DFT results

- RaWO4 (#125), spin-paired calculation: DFT-r2SCAN shear modulus μ 21.8 GPa, E-modulus 57.8 GPa
- YCu2Si2 (#139): DFT-r2SCAN shear modulus μ 79.6 GPa, E-modulus 197 GPa
- PdAu (Pm-3m): DFT-r2SCAN shear modulus μ 33 GPa, E-modulus 93 GPa
- W2Ni3Si Laves phase: DFT-PBE shear modulus μ 140.9 GPa, E-modulus 360 GPa
- CaPdSb (#194): DFT-r2SCAN shear modulus μ 22 GPa, E-modulus 58 GPa
- VRhGe (#62): DFT-r2SCAN shear modulus μ 78 GPa, E-modulus 203 GPa
- rhombohedral AgBiSe2 (#166): r2SCAN+rVV10 shear modulus μ 22 GPa, E-modulus 60 GPa
- Li2PtGa (#216): DFT-PBE shear modulus μ 32 GPa, E-modulus 84 GPa
- YCoRu3B4 (P21/m): DFT-r2SCAN shear modulus μ 126 GPa, E-modulus 324 GPa
- EuCo2Si2 (I4/mmm): DFT-r2SCAN shear modulus μ 88 GPa, E-modulus 209 GPa
- Na3BiO4 (C2/m): DFT-r2SCAN shear modulus μ 48.1 GPa
- GdRuSi (#129): DFT-r2SCAN shear modulus μ 60 GPa, E-modulus 150 GPa
- layered LiCoO2 (#166): r2SCAN+U shear modulus μ 105 GPa, E-modulus 260 GPa [measured: shear modulus 80 GPa (pulse-echo ultrasound), Young's modulus 198 GPa (pulse-echo ultrasound)]
- Ca2Be3SiAs2 (P63/mmc): DFT-r2SCAN shear modulus μ 56 GPa, E-modulus 133 GPa
- Pd6PtZn2Tl (#65): DFT-r2SCAN shear modulus μ 42 GPa, E-modulus 116 GPa
- hexagonal Pd2Si: DFT-r2SCAN shear modulus μ 52.8 GPa, E-modulus 145 GPa
- Na2PbO3 (#71): DFT-r2SCAN shear modulus μ 57 GPa, E-modulus 139 GPa
- KTl(CO3)2 (#148): r2SCAN+rVV10 shear modulus μ 20 GPa, E-modulus 53 GPa
- La4LuS4Cl (#87): DFT-r2SCAN shear modulus μ 35 GPa, E-modulus 91 GPa
- RbHgScF6 (#47): r2SCAN+rVV10 shear modulus μ 14 GPa, E-modulus 37 GPa
- CsCu3O2 (#164): DFT-r2SCAN shear modulus μ 10 GPa, E-modulus 26 GPa
- CoRu2Be3 (P63/mmc): DFT-r2SCAN shear modulus μ 139 GPa, E-modulus 348 GPa
- Sc3BeAl3Si2 (#189): DFT-r2SCAN shear modulus μ 78 GPa, E-modulus 186 GPa
- LiBaAs (#194): DFT-r2SCAN shear modulus μ 29 GPa, E-modulus 70 GPa